First-principles data

## quaternary Heusler GaNiCoMn
DFT (r2SCAN) results
mean atomic volume: 11.8 Å3/atom

## ReCrLaO6 (P-31c, #163)
r2SCAN+U results
mean atomic volume: 13.2 Å3/atom

## α-O2AuF6
r2SCAN+rVV10 results
mean atomic volume: 12.6 Å3/atom
experimental value: volume 13.06 Å³/atom (diffraction)

## V2Cs4O3S4 (Pnma, #62)
r2SCAN+rVV10 results
mean atomic volume: 27.2 Å3/atom
experimental value: volume 27.52 Å³/atom (diffraction)

## NpTl2KBr6 (P21/c, #14)
r2SCAN+rVV10 results
mean atomic volume: 35.4 Å3/atom

## SrLaCuGaO5 (Cc)
r2SCAN+U results
mean atomic volume: 13.6 Å3/atom

## Ca3Hf3MoN8 (R-3m)
DFT (r2SCAN) results
mean atomic volume: 13.3 Å3/atom

## Al3Zn2Hf (Cmmm, #65)
DFT (r2SCAN) results
mean atomic volume: 16.0 Å3/atom

## Al3Ru4Zr (P4/mmm, #123)
DFT (r2SCAN) results
mean atomic volume: 14.3 Å3/atom

## LaIrPdGa2 (P4/nmm)
DFT (r2SCAN) results
mean atomic volume: 19.3 Å3/atom

## USr2Cs3Te6 (C2/m, #12)
r2SCAN+rVV10 results
mean atomic volume: 42.2 Å3/atom

## Al2GaAu7 (C2/c, #15)
DFT (r2SCAN) results
mean atomic volume: 17.4 Å3/atom

## CoNiMg14O16 (Pmmm, #47)
r2SCAN+U results
mean atomic volume: 9.3 Å3/atom

## Ce3Rb2S6 (C2/m, #12)
r2SCAN+rVV10 results
mean atomic volume: 31.4 Å3/atom

## MnK6Se4 (P63mc, #186)
r2SCAN+rVV10 results
mean atomic volume: 32.1 Å3/atom
experimental value: volume 32.69 Å³/atom (diffraction)

## Sr3InRhO6 (R-3c)
DFT (r2SCAN) results
mean atomic volume: 13.9 Å3/atom

## Ti2Mn2Fe2GeSi (P-4m2)
DFT (r2SCAN) results
mean atomic volume: 13.3 Å3/atom

## InK5I6 (C2/m, #12)
r2SCAN+rVV10 results
mean atomic volume: 42.8 Å3/atom

## IrRhCl6 (C2, #5)
r2SCAN+rVV10 results
mean atomic volume: 22.0 Å3/atom

## Ca2Ir3CuGe4 (P-4m2)
DFT (r2SCAN) results
mean atomic volume: 17.9 Å3/atom

## RhY2Ge2 (P4/mbm, #127)
DFT (r2SCAN) results
mean atomic volume: 20.0 Å3/atom

## CsLiHgCl4 (P21/m)
r2SCAN+rVV10 results
mean atomic volume: 28.3 Å3/atom

## RhLaTe (P3m1, #156)
DFT (r2SCAN) results
mean atomic volume: 24.6 Å3/atom

## Ho4Si2O7S3 (I41/amd, #141)
DFT (r2SCAN) results
mean atomic volume: 14.2 Å3/atom
experimental value: volume 14.40 Å³/atom (diffraction)

## C5H15NO6P2 (P-1, #2)
r2SCAN+rVV10 results
mean atomic volume: 8.4 Å3/atom
experimental value: volume 8.92 Å³/atom (293 K, diffraction)

## InCu2Rb3F9 (C2/m, #12)
r2SCAN+U results
mean atomic volume: 15.1 Å3/atom

## GaPt5Mg2B2 (P4/mbm, #127)
DFT (r2SCAN) results
mean atomic volume: 13.7 Å3/atom

## In2ZnY6 (P-62m, #189)
DFT (r2SCAN) results
mean atomic volume: 28.6 Å3/atom

## Ni12MnSi3 (P4/mmm, #123)
DFT (r2SCAN) results
mean atomic volume: 10.6 Å3/atom

## CaCePa2O8 (I-4m2)
DFT (r2SCAN) results
mean atomic volume: 13.1 Å3/atom

## VTi4Te8 (R-3m, #166)
r2SCAN+rVV10 results
mean atomic volume: 26.5 Å3/atom

## CaCo2(PO4)2 (P-1)
r2SCAN+U results
mean atomic volume: 12.8 Å3/atom